RbZn₄As₃ in P4/mmm, Sb-for-As substitution (8-fold site), on 1 of 12 sublattice sites
functional: HSE03
calculated largest energy gap near the Fermi level: 0.455 eV
calculated occupied-unoccupied gap: 0.455 eV
experiment: undoped RbZn4As3 (P4/mmm): band gap = 0.58 eV (polycrystal, Arrhenius fit of intrinsic resistivity above 595 K)

Ge7SbSi16 in P-3m1, far pair
functional: MS-PBEl
calculated largest energy gap near the Fermi level: 0.351 eV
calculated occupied-unoccupied gap: 0.000 eV

Cd₄ZnSe₂Te₃ in C2, I-for-Te substitution (site 3 of 3), on 1 of 9 sublattice sites
functional: r2SCAN
calculated largest energy gap near the Fermi level: 0.967 eV
calculated occupied-unoccupied gap: 0.000 eV

CdHg₂Zn₃S₆ in P3m1, In-for-Zn substitution (site 1 of 3), on 1 of 12 sublattice sites
functional: HSE06
calculated largest energy gap near the Fermi level: 1.145 eV
calculated occupied-unoccupied gap: 0.000 eV

Al₂S₂Se in I4₁md, neutral S antisite on the Se site, supercell of 40 atoms
functional: HSE06
calculated largest energy gap near the Fermi level: 3.888 eV
calculated occupied-unoccupied gap: 3.888 eV

SrZnBiH in P3m1, neutral Sr vacancy, supercell of 36 atoms
functional: vdW-DF3-opt1
calculated largest energy gap near the Fermi level: 0.439 eV
calculated occupied-unoccupied gap: 0.000 eV

cubic perovskite SrSiO₃, Cu-for-Si substitution, on 1 of 8 sublattice sites
functional: AM05
remark: doubtful: the moment doesn't fit the electron count, so bands are partly filled on this k-mesh
calculated largest energy gap near the Fermi level: 3.264 eV
calculated occupied-unoccupied gap: 0.000 eV

Mg₂CdZnO₄ in P4/mmm
functional: LDA
calculated largest energy gap near the Fermi level: 0.542 eV
calculated occupied-unoccupied gap: 0.542 eV

BaNiO₂ in Cmcm, Au-for-Ni substitution, on 1 of 8 sublattice sites
functional: HSE06
calculated largest energy gap near the Fermi level: 1.281 eV
calculated occupied-unoccupied gap: 1.091 eV
M_tot per cell: 1 μB
maximum site-projected spin moment: 0.356 μB

BaLa₂RuO₆ in R3̄, Lu-for-La substitution, on 1 of 8 sublattice sites
functional: PBEsol
calculated largest energy gap near the Fermi level: 1.445 eV
calculated occupied-unoccupied gap: 0.186 eV

stannite Ag₂ZnSnTe₄, Al-for-Sn substitution, on 1 of 4 sublattice sites
functional: HSE06
calculated largest energy gap near the Fermi level: 0.454 eV
calculated occupied-unoccupied gap: 0.000 eV

Mg₂Sn₂P₃As in C2, In-for-Mg substitution, on 1 of 12 sublattice sites
functional: HSE06
calculated largest energy gap near the Fermi level: 1.704 eV
calculated occupied-unoccupied gap: 0.000 eV

CdZn₅S₆ in Cm, neutral S vacancy (site 2 of 6), supercell of 24 atoms
functional: HSE12
calculated largest energy gap near the Fermi level: 2.752 eV
calculated occupied-unoccupied gap: 2.752 eV

HfTiNiSi2 in I-4m2, Zr substituting for Hf, 1 in 5
functional: PBE0-1/3
remark: doubtful
calculated largest energy gap near the Fermi level: 0.835 eV
calculated occupied-unoccupied gap: 0.835 eV

SrV₂O₅ in P2₁/m
functional: r2SCAN+rVV10
calculated largest energy gap near the Fermi level: 2.098 eV
calculated occupied-unoccupied gap: 1.166 eV

SrCl₄ in P1̄
functional: PBEsol0
calculated largest energy gap near the Fermi level: 4.789 eV
calculated occupied-unoccupied gap: 4.789 eV

α-Si₃N₄, Na-for-Si substitution (site 2 of 2), on 1 of 24 sublattice sites
functional: HSE06
remark: doubtful: the cell isn't fully relaxed
calculated largest energy gap near the Fermi level: 4.051 eV
calculated occupied-unoccupied gap: 1.022 eV
M_tot per cell: 3 μB
maximum site-projected spin moment: 0.565 μB
experiment: undoped Si3N4 (P31c): optical gap = 5.6 eV (powder, diffuse reflectance edge)

Pb₃Mn₃P₂TeO₁₄ in P321
functional: PBEsol
remark: not the ground state
calculated largest energy gap near the Fermi level: 0.959 eV
calculated occupied-unoccupied gap: 0.959 eV

CaMg₃O₄ in Pmmm
functional: DSH
calculated largest energy gap near the Fermi level: 7.489 eV
calculated occupied-unoccupied gap: 7.489 eV

Al6BP7 in R3m, Se substituting for P (site 4 of 7), 1 in 21
functional: BEEF-vdW
calculated largest energy gap near the Fermi level: 1.175 eV
calculated occupied-unoccupied gap: 0.000 eV

Ge₁₃Si₃ in R3m, Pb-for-Ge substitution (site 9 of 13), on 1 of 39 sublattice sites
functional: B1WC
calculated largest energy gap near the Fermi level: 0.879 eV
calculated occupied-unoccupied gap: 0.879 eV

SiGe in P4122
functional: HSE06
calculated largest energy gap near the Fermi level: 0.995 eV
calculated occupied-unoccupied gap: 0.995 eV
experiment: Si0.5Ge0.5 (alloy, amorphous): optical gap = 1.43 eV (film, hydrogenated a-Si,Ge:H, about 50 at.% Ge, magnetron sputtered, Tauc plot)

MgHgS₂ in Cm, Cu-for-Mg substitution (site 2 of 2), on 1 of 8 sublattice sites
functional: HSE06
calculated largest energy gap near the Fermi level: 1.001 eV
calculated occupied-unoccupied gap: 1.001 eV
M_tot per cell: 1 μB
maximum site-projected spin moment: 0.546 μB

TiO₂-II, Co-for-Ti substitution, dopant: Co, 12.5%
functional: HSE06
remark: doubtful
calculated largest energy gap near the Fermi level: 1.760 eV
experiment: TiO2 (Pbcn): optical gap = 3.18 eV (nanostructure, roughly, taken as an indirect gap, at an unstated temperature, by EELS and diffuse reflectance, on a nanocrystalline powder)

K₂NaTlI₄ in P2/m, S-for-I substitution (next to 3 K, 2 Na and 1 Tl), on 1 of 16 sublattice sites
functional: PBE0
calculated largest energy gap near the Fermi level: 2.653 eV
calculated occupied-unoccupied gap: 1.815 eV
M_tot per cell: 1 μB
maximum site-projected spin moment: 0.372 μB

Li₇TaO₆ in R3, Mn-for-Li substitution (site 1 of 3), on 1 of 14 sublattice sites
functional: HSE06
calculated largest energy gap near the Fermi level: 3.373 eV
calculated occupied-unoccupied gap: 0.000 eV
M_tot per cell: 4 μB
maximum site-projected spin moment: 4.482 μB

Ba₃YSb₃ in C2/c
functional: vdW-DF3-opt1
calculated largest energy gap near the Fermi level: 0.282 eV
calculated occupied-unoccupied gap: 0.282 eV

BeCdSe₂ in P4̄m2, neutral Be vacancy, supercell of 32 atoms
functional: HSE06
calculated largest energy gap near the Fermi level: 2.421 eV
calculated occupied-unoccupied gap: 0.000 eV

TlCuPSe₃ in P2₁/c, In-for-Tl substitution, on 1 of 8 sublattice sites
functional: LDA
calculated largest energy gap near the Fermi level: 1.376 eV
calculated occupied-unoccupied gap: 1.376 eV

ilmenite LiNbO₃
functional: vdW-DF-cx
calculated largest energy gap near the Fermi level: 3.914 eV
calculated occupied-unoccupied gap: 3.914 eV
experiment: LiNbO3 (R3c): optical gap = 3.68 eV (direct, stoichiometric composition)

Zn₇S₅Se₂ in Imm2
functional: DSH
calculated largest energy gap near the Fermi level: 3.420 eV
calculated occupied-unoccupied gap: 3.420 eV

Sn₂Bi₃InSe₈ in C2/m, S-for-Se substitution (next to 3 Bi), dopant: S, 6.25%
functional: HSE06
calculated largest energy gap near the Fermi level: 0.760 eV
calculated occupied-unoccupied gap: 0.760 eV